Computed values

wurtzite Si0.5Ge0.5 in P63mc, no. 186
functional: DFT (PBEsol)
shear modulus (Hill average): 56.82 GPa
Young's modulus (Hill average): 138.2 GPa
energy relative to the Cm structure: 3.10 meV/atom

AlW in Cmmm, no. 65
functional: PET-OMAD-S (machine-learned potential)
shear modulus (Hill average): 85.35 GPa
Young's modulus (Hill average): 224.4 GPa
Poisson's ratio (Hill average): 0.315
longitudinal speed of sound in a polycrystal: 5.212 km/s
transverse speed of sound in a polycrystal: 2.709 km/s
elastic Debye temperature: 365.6 K

rock-salt ScN in Fm-3m, no. 225
functional: SevenNet-0 (machine-learned potential)
shear modulus (Hill average): 100.2 GPa
Young's modulus (Hill average): 253.3 GPa
elastic constant C11: 297.8 GPa
elastic constant C12: 119.1 GPa
elastic constant C44: 108.2 GPa
Poisson's ratio (Hill average): 0.264

Zr2ThO6 in C2/m, no. 12
functional: DFT (PBEsol)
shear modulus (Hill average): 56.34 GPa
Young's modulus (Hill average): 149.1 GPa
Poisson's ratio (Hill average): 0.323
longitudinal speed of sound in a polycrystal: 5.754 km/s
transverse speed of sound in a polycrystal: 2.939 km/s

ordered Al0.5Ga0.5P in R3m, no. 160
functional: DFT (PBE)
shear modulus (Hill average): 49.07 GPa
Young's modulus (Hill average): 122.1 GPa
elastic constant C11: 153.8 GPa
elastic constant C12: 47.29 GPa
elastic constant C13: 37.86 GPa

MgZnSiO4 in I212121
functional: rigid-ion Morse (force field)
shear modulus (Hill average): 38.28 GPa
Young's modulus (Hill average): 104.6 GPa
Poisson's ratio (Hill average): 0.366
longitudinal speed of sound in a polycrystal: 6.942 km/s
transverse speed of sound in a polycrystal: 3.190 km/s
elastic Debye temperature: 474.6 K

MgKCsSe2 in P-4m2, no. 115
functional: DFT (PBEsol)
shear modulus (Hill average): 8.76 GPa
Young's modulus (Hill average): 23.57 GPa
elastic constant C11: 34.48 GPa
elastic constant C12: 22.37 GPa
elastic constant C13: 17.29 GPa

Ru2AgNi in P4mm, no. 99
functional: SevenNet-0 (machine-learned potential)
shear modulus (Hill average): 41.02 GPa
Young's modulus (Hill average): 114.8 GPa
elastic constant C11: 259.0 GPa
elastic constant C12: 113.8 GPa
elastic constant C13: 193.5 GPa
elastic constant C33: 230.3 GPa

silver subfluoride (Ag2F)
functional: PET-OMat-S (machine-learned potential)
shear modulus (Hill average): 18.98 GPa
Young's modulus (Hill average): 52.75 GPa
elastic constant C11: 95.27 GPa
elastic constant C12: 54.75 GPa
elastic constant C13: 68.77 GPa
elastic constant C33: 184.0 GPa

ZrSiO4 in F-43m, no. 216
functional: DFT (PBEsol)
shear modulus (Hill average): 20.32 GPa
Young's modulus (Hill average): 57.35 GPa
elastic constant C11: 125.5 GPa
elastic constant C12: 98.83 GPa
elastic constant C44: 26.98 GPa
measured: ZrSiO4 (I41/amd): shear modulus = 109.3 GPa (single crystal, 295 K, Voigt-Reuss-Hill average of measured adiabatic elastic constants); ZrSiO4 (zircon, I41/amd): Young's modulus = 165 GPa (ceramic, 298 K)

Ag3Pd3Sn2 in P-6m2
functional: MACE-MPA-0 (machine-learned potential)
shear modulus (Hill average): 26.94 GPa
Young's modulus (Hill average): 73.97 GPa
elastic constant C11: 134.5 GPa
elastic constant C12: 77.16 GPa
elastic constant C13: 75.01 GPa
elastic constant C33: 148.7 GPa

SnSc2CdO6 in P-6m2, no. 187
functional: SevenNet-l3i5 (machine-learned potential)
shear modulus (Hill average): 28.72 GPa
Young's modulus (Hill average): 80.07 GPa
elastic constant C11: 209.5 GPa
elastic constant C12: 179.1 GPa
elastic constant C13: 93.32 GPa
elastic constant C33: 115.4 GPa

rock-salt InP in Fm-3m
functional: GFN1-xTB (tight binding)
shear modulus (Hill average): 51.16 GPa
Young's modulus (Hill average): 131.0 GPa
elastic constant C11: 260.5 GPa
elastic constant C12: 19.00 GPa
elastic constant C44: 26.28 GPa
measured: InP (F-43m): shear modulus = 33 GPa, Young's modulus = 89 GPa

PbMgS2 in P4/mmm, no. 123
functional: PET-OMat-S (machine-learned potential)
shear modulus (Hill average): 34.45 GPa
Young's modulus (Hill average): 86.42 GPa
elastic constant C11: 101.5 GPa
elastic constant C12: 54.39 GPa
elastic constant C13: 20.09 GPa
elastic constant C33: 135.8 GPa

Al2CuAg in Imm2, no. 44
functional: PET-OMat-S (machine-learned potential)
shear modulus (Hill average): 32.90 GPa
Young's modulus (Hill average): 88.78 GPa
Poisson's ratio (Hill average): 0.349
longitudinal speed of sound in a polycrystal: 4.802 km/s
transverse speed of sound in a polycrystal: 2.312 km/s
elastic Debye temperature: 312.4 K

CsRbNaScF6 in P4/nmm
functional: PET-MAD-S 1.6 (machine-learned potential)
shear modulus (Hill average): 23.69 GPa
Young's modulus (Hill average): 59.84 GPa
highest zone-centre vibration of the computed cell: 512.6 cm⁻¹
energy relative to the F-43m order: -3.948 meV/atom
Poisson's ratio (Hill average): 0.263
longitudinal speed of sound in a polycrystal: 4.262 km/s

V2Ti2HfN5 in R3m, no. 160
functional: MACE-MPA-0 (machine-learned potential)
shear modulus (Hill average): 117.7 GPa
Young's modulus (Hill average): 303.3 GPa
elastic constant C11: 378.6 GPa
elastic constant C12: 146.5 GPa
elastic constant C13: 182.0 GPa
elastic constant C33: 375.4 GPa

NaAgCuF4 in Pc
functional: SevenNet-l3i5 (machine-learned potential)
shear modulus (Hill average): 10.83 GPa
Young's modulus (Hill average): 29.89 GPa
Poisson's ratio (Hill average): 0.380
longitudinal speed of sound in a polycrystal: 3.464 km/s
transverse speed of sound in a polycrystal: 1.524 km/s
elastic Debye temperature: 213.8 K

ZrPbCu2Se4 in Pm, no. 6
functional: PET-OMat-S (machine-learned potential)
shear modulus (Hill average): 24.58 GPa
Young's modulus (Hill average): 64.84 GPa
Poisson's ratio (Hill average): 0.319
longitudinal speed of sound in a polycrystal: 3.736 km/s
transverse speed of sound in a polycrystal: 1.926 km/s
elastic Debye temperature: 225.0 K

ordered Ga0.5Al0.5As0.5Sb0.5 in P3m1, no. 156
functional: PET-OMat-S (machine-learned potential)
shear modulus (Hill average): 31.84 GPa
Young's modulus (Hill average): 79.84 GPa
elastic constant C11: 101.5 GPa
elastic constant C12: 36.59 GPa
elastic constant C13: 24.15 GPa
elastic constant C33: 113.3 GPa

NbCsNaSe2 in P3m1, no. 156
functional: PET-OMat-S (machine-learned potential)
shear modulus (Hill average): 8.67 GPa
Young's modulus (Hill average): 23.19 GPa
elastic constant C11: 42.28 GPa
elastic constant C12: 18.36 GPa
elastic constant C13: 12.47 GPa
elastic constant C33: 43.67 GPa

VSi3C4 in P3m1, no. 156
functional: PET-OMat-S (machine-learned potential)
shear modulus (Hill average): 117.2 GPa
Young's modulus (Hill average): 294.1 GPa
elastic constant C11: 403.6 GPa
elastic constant C12: 109.2 GPa
elastic constant C13: 84.66 GPa
elastic constant C33: 435.2 GPa

antiperovskite Sc3InC in Pm-3m
functional: DFT (PBE)
shear modulus (Hill average): 81.93 GPa
Young's modulus (Hill average): 192.2 GPa
elastic constant C11: 210.7 GPa
elastic constant C12: 41.48 GPa
elastic constant C44: 80.18 GPa
Poisson's ratio (Hill average): 0.173

Ag3ClBr2 in P-3m1
functional: DFT (PBE)
shear modulus (Hill average): 7.81 GPa
Young's modulus (Hill average): 21.99 GPa
elastic constant C11: 50.08 GPa
elastic constant C12: 34.65 GPa
elastic constant C13: 34.74 GPa

Zn4TeSe3 in P-43m
functional: Stillinger-Weber (force field)
shear modulus (Hill average): 32.85 GPa
Young's modulus (Hill average): 85.57 GPa
elastic constant C11: 106.3 GPa
elastic constant C12: 55.05 GPa
elastic constant C44: 38.78 GPa
Poisson's ratio (Hill average): 0.302

ordered In0.5Ga0.25Al0.25Sb in Cm, no. 8
functional: PBE+D3
remark: doubtful
shear modulus (Hill average): 23.05 GPa
Young's modulus (Hill average): 59.25 GPa
Poisson's ratio (Hill average): 0.285
Vickers hardness (empirical estimate): 3.481 GPa
longitudinal speed of sound in a polycrystal: 3.857 km/s
transverse speed of sound in a polycrystal: 2.115 km/s

Zr3La4O12 in R-3, no. 148
functional: MACE-MPA-0 (machine-learned potential)
shear modulus (Hill average): 66.95 GPa
Young's modulus (Hill average): 172.5 GPa
elastic constant C11: 277.8 GPa
elastic constant C12: 132.6 GPa
elastic constant C13: 86.69 GPa
elastic constant C33: 145.2 GPa

ordered Hg0.25Zn0.75Se in P3m1, no. 156
functional: PET-OMAD-S (machine-learned potential)
shear modulus (Hill average): 22.65 GPa
Young's modulus (Hill average): 60.04 GPa
elastic constant C11: 85.43 GPa
elastic constant C12: 43.74 GPa
elastic constant C13: 36.26 GPa
elastic constant C33: 113.9 GPa

Ni3Co3FeMn in R-3m, no. 166
functional: MEAM (force field)
shear modulus (Hill average): 82.65 GPa
Young's modulus (Hill average): 218.4 GPa
elastic constant C11: 329.7 GPa
elastic constant C12: 146.0 GPa
elastic constant C13: 138.8 GPa
elastic constant C33: 328.1 GPa

MoReO6 in P6/mmm, no. 191
functional: PET-OMat-S (machine-learned potential)
shear modulus (Hill average): 103.9 GPa
Young's modulus (Hill average): 258.0 GPa
energy relative to the Cmmm order: -0.806 meV/atom

fluorite-type SnO2
functional: DFT (PBE)
shear modulus (Hill average): 53.63 GPa
Young's modulus (Hill average): 146.8 GPa
energy relative to the rutile structure: 252.1 meV/atom
measured: SnO2 (P42/mnm): shear modulus = 101.7 GPa, Young's modulus = 230 GPa (typical, dense ceramic)

ordered Cd0.75Zn0.25Te in Pm, no. 6
functional: PET-MAD-S 1.6 (machine-learned potential)
shear modulus (Hill average): 14.05 GPa
Young's modulus (Hill average): 37.70 GPa
Poisson's ratio (Hill average): 0.342
longitudinal speed of sound in a polycrystal: 3.212 km/s
transverse speed of sound in a polycrystal: 1.574 km/s
elastic Debye temperature: 163.4 K